Calculated properties

| compound | space group | case | theory | remark | result | experiment |
|---|---|---|---|---|---|---|
| CaZrGe2Si2 | Imm2 | - | PET-MAD-S 1.6 (machine-learned potential) | - | formation enthalpy -0.33 eV per atom | - |
| WAs2O7 | P21/c | under biaxial strain of +1.6% in the (010) plane | DFT-PBE | doubtful | hole effective mass (harmonic mean over directions) 2.280 m_e | - |
| tetragonal sodium metaniobate | P4/mbm | under biaxial strain of +1% in the (110) plane | DFT-PBE | doubtful | hole effective mass (harmonic mean over directions) 1.701 m_e | - |
| RbCdF3 (rubidium trifluorocadmate) | Pm-3m | using the CsCdF3 cell parameters | DFT-PBE | without LO-TO splitting | highest phonon wavenumber at q = 0 (without LO–TO splitting) 345 cm^-1 | - |
| Zn5CdS3Se3 | P3m1 | - | DFT-PBEsol | - | hole effective mass (harmonic mean over directions) 0.295 m_e | - |
| GeSb2Se4 | - | isolated sheet | PBE+D2 | doubtful: the gap is so narrow that the bands may be crossed or inverted | calculated direct band gap 0.393 eV | - |
| GeSc2Se2Te2 | I-4m2 | (001) in-plane biaxial strain of +1.5%, no out-of-plane cell relaxation | DFT-PBEsol | doubtful: the gap is so narrow that the bands may be crossed or inverted | calculated direct band gap 0.274 eV | - |
| gray arsenic | R-3m | - | DFT (LDA) | - | volume 20.5 Å³ per atom | volume = 21.33 Å³/atom (78 K, diffraction) |
| Pb5Li2 | P4/mbm | - | DFT-r2SCAN | doubtful: the k-mesh, or the interpolation on it, may be too coarse | electronic density of states near the Fermi level (within about 0.4 eV) 0.383 states/eV per atom | - |
| V5Na4O12 | P-3 | - | DFT-r2SCAN | - | net spin moment 0.24 Bohr magnetons per atom | - |
| Sn3S2Se4 | R3 | 2 GPa | PBE+D3(BJ) | without LO-TO splitting | highest phonon wavenumber at q = 0 (without LO–TO splitting) 298 cm^-1 | - |
| Sb3N5 | Cmcm | ε_[001] = +1.2%, uniaxial | DFT-PBEsol | doubtful: the gap is so narrow that the bands may be inverted | hole effective mass (harmonic mean over directions) 1.110 m_e | - |
| ordered Mg0.5Hg0.5Se | P3m1 | ε_[1-100] = -2.25%, uniaxial | HSE06@PBE | - | calculated bandgap energy 1.07 eV | - |
| MgGaScO4 | R3m | under biaxial strain of +3% in the (10-10) plane | PET-MAD-S 1.6 (machine-learned potential) | - | energy difference ΔE with respect to the unstrained lattice 15.64 meV/atom; half-trace of the in-plane stress tensor (compression negative) 7.265 GPa | - |
| SnSi2O6 | C2 | 4 GPa | DFT (LDA) | - | lattice constant a 8.541 Å; unit-cell parameter b 4.607 Å; c-axis lattice parameter 5.520 Å; calculated density 4.143 g cm⁻³; average nearest-neighbor distance ⟨dNN⟩ 1.650 Å; shortest O nearest-neighbour distance 1.607 Å | - |
| h-scandium(III) nitride | - | ε_[0001] = -3%, uniaxial | DFT-PBEsol | doubtful | average ε∞ 8.392; directionally averaged long-wavelength refractive index 2.897 | ScN (Fm-3m): electronic permittivity = 8.3 (film, spectroscopic ellipsometry); unstrained ScN (Fm-3m): refractive index = 2.46 |
| LiCu3Al4O8 | C2 | - | rigid-ion Morse (force field) | - | lowest q = 0 optical phonon frequency ν_opt (minus sign if imaginary) 67.06 cm^-1 | - |
| Al3Cu | C2/m | - | DFT-r2SCAN | - | formation enthalpy -0.05 eV per atom | - |
| ordered AlP0.25As0.5Sb0.25 | R3m | ε_[0001] = -0.5%, uniaxial | GFN1-xTB (tight binding) | without LO-TO splitting | highest phonon wavenumber at q = 0 (without LO–TO splitting) 417 cm^-1 | - |
| In3NPAs | Cm | ε_[001] = +1.6%, uniaxial | DFT-PBE | - | volume 23.5 Å³ per atom | - |
| wurtzite cadmium(II) sulfide | - | - | r2SCAN+SOC | - | lowest q = 0 optical phonon frequency ν_opt (minus sign if imaginary) 42.39 cm^-1 | - |
| MoTi | R-3m | 1.5 GPa | DFT-r2SCAN | - | volume 16.1 Å³ per atom | - |
| hexagonal GaInO3 | P63/mmc | ε_[0001] = +0.5%, uniaxial | DFT-PBEsol | - | lowest q = 0 optical phonon frequency ν_opt (minus sign if imaginary) 81.85 cm^-1; average ε∞ 4.557; directionally averaged long-wavelength refractive index 2.135 | - |
| SbVBr8 | P2 | - | PBE+D3(BJ) | - | volume 30.6 Å³ per atom | - |
| CoAl (cobalt monoaluminide) | Pmm2 | initial structure: Pm | DFT-PBE | - | net spin moment 0.41 Bohr magnetons per atom | - |
| Ru3TaTi2 | P4/mmm | - | RPBE | doubtful | electronic density of states near the Fermi level (within about 0.2 eV) 0.522 states/eV per atom | - |
| willemite-II Si3N4 | I-43d | +2% uniaxial strain along [111] | HSE06@PBE | - | calculated direct band gap 5.566 eV | unstrained Si3N4 (Fd-3m): band gap = 4.85 eV (powder, soft X-ray emission and absorption) |
| Sn2PbCaO6 | Pmm2 | 2.5 GPa | HSE06@PBE | - | calculated bandgap energy 2.85 eV | - |
| Mo2W | Fmmm | under biaxial strain of +1.5% in the (001) plane | DFT-r2SCAN | - | volume 16.1 Å³ per atom | - |
| NiAgCu2 | P2/m | - | DFT-PBE | - | lattice constant a 4.526 Å; unit-cell parameter b 2.701 Å; c-axis lattice parameter 4.548 Å; calculated density 9.248 g cm⁻³; average nearest-neighbor distance ⟨dNN⟩ 2.635 Å; angle β between the conventional lattice vectors a and c 108.5 ° | - |
| RuZrN2 | P3m1 | 10 GPa | DFT-PBEsol | - | calculated bandgap energy 0.00 eV | - |
| LaFe2 | Fd-3m | no spin | DFT-PBEsol | - | lattice constant a 7.183 Å; calculated density 8.982 g cm⁻³; average nearest-neighbor distance ⟨dNN⟩ 2.686 Å | - |